DFT results

When ScS (scandium monosulphide) in P63/mmc is calculated with r2SCAN+rVV10, the computed band gap Eg is 0.00 eV. In experiments on ScS (Fm-3m), the band gap is 0 eV (a metal, no gap).
We ran PBEsol on LiSr2Pt2 in Immm and found that its computed band gap Eg is 0.00 eV.
We ran r2SCAN on Ga3AsS3 in Pc and found that its computed band gap Eg is 2.03 eV.
When BiInTe3 in R3m is calculated with HSE06, the computed band gap Eg is 1.36 eV.